Compound & Symmetry & Method & Result & lab value \\
\hline
K2VBr2F4 & Fmmm & HSE06 & theoretical smallest direct gap 2.90 eV & - \\
Ba2InNbO6 & Fm-3m & HSE06 & theoretical smallest direct gap 5.17 eV; theoretical band gap including spin-orbit coupling 5.12 eV & - \\
CaCrO3 & P-1 & HSE06 & theoretical smallest direct gap 2.40 eV & - \\
Li2HfTeO6 & R3 & HSE06 & theoretical smallest direct gap 5.49 eV; theoretical band gap including spin-orbit coupling 5.11 eV; theoretical direct gap E_g,dir with spin-orbit coupling included 5.50 eV & band gap = 3.98 eV (powder) \\
MgAu2O4 & I41/a & HSE06 & theoretical smallest direct gap 2.95 eV; theoretical band gap including spin-orbit coupling 2.79 eV; theoretical direct gap E_g,dir with spin-orbit coupling included 2.79 eV & - \\
PdPtF6 & P2_1/c & HSE06 & theoretical smallest direct gap 3.40 eV & - \\
Cu2ZrTe2Se & C2/m & HSE06 & theoretical smallest direct gap 0.57 eV; theoretical band gap including spin-orbit coupling 0.18 eV; theoretical direct gap E_g,dir with spin-orbit coupling included 0.50 eV & - \\
Rb2KBP2 & C2/c & HSE06 & theoretical smallest direct gap 2.49 eV; theoretical band gap including spin-orbit coupling 2.36 eV & - \\
Ba4PdO6 & R-3c & HSE06 & theoretical smallest direct gap 2.90 eV; theoretical band gap including spin-orbit coupling 2.90 eV & - \\
(VO)3(AsO4)2·2H2O & P-1 & HSE06 & theoretical smallest direct gap 2.79 eV & - \\
Sr4CoTaO8 & Cmmm & GW (G0W0 from r2SCAN) & theoretical smallest direct gap 3.05 eV; renormalisation factor Z at the valence-band maximum 0.70; quasiparticle weight at the conduction band minimum 0.71; theoretical band gap including spin-orbit coupling 3.03 eV; theoretical direct gap E_g,dir with spin-orbit coupling included 3.03 eV & - \\
Ag5Br4F & R3m & HSE06 & theoretical smallest direct gap 1.25 eV; theoretical band gap including spin-orbit coupling 1.17 eV & - \\
YIn(BO3)2 & R-3 & HSE06 & theoretical smallest direct gap 6.28 eV; theoretical band gap including spin-orbit coupling 5.83 eV & - \\
KSr2USe5 & Immm & HSE06 & theoretical smallest direct gap 1.46 eV & - \\
CrVO4 & P2_1 & HSE06 & theoretical smallest direct gap 2.12 eV & - \\
TlMgPuCl6 & P-31c & HSE06 & theoretical smallest direct gap 3.60 eV & - \\
C17H15ClO2S & P-1 & HSE06 & theoretical smallest direct gap 4.30 eV; theoretical band gap including spin-orbit coupling 4.17 eV & - \\
CH3Cl3Te & P2_1/c & HSE06 & theoretical smallest direct gap 4.06 eV; theoretical band gap including spin-orbit coupling 3.88 eV; theoretical direct gap E_g,dir with spin-orbit coupling included 3.97 eV & - \\
Rb3Mn2Cl4F3 & Imm2 & r2SCAN+U & theoretical smallest direct gap 4.74 eV & - \\
Cs2RbMgF5 & Immm & HSE06 & theoretical smallest direct gap 7.66 eV; theoretical band gap including spin-orbit coupling 7.66 eV & - \\
GaIF & P-1 & HSE06 & theoretical smallest direct gap 3.38 eV; theoretical band gap including spin-orbit coupling 2.89 eV; theoretical direct gap E_g,dir with spin-orbit coupling included 3.29 eV & - \\
Rb2PaI5Cl & I4mm & HSE06 & theoretical smallest direct gap 3.24 eV & - \\
BaAlNbO5 & C2/c & HSE06 & theoretical smallest direct gap 4.52 eV; theoretical band gap including spin-orbit coupling 4.47 eV & - \\
Ba3Ti3O6(BO3)2 & P-62m & HSE06 & theoretical smallest direct gap 4.15 eV; theoretical band gap including spin-orbit coupling 3.72 eV & - \\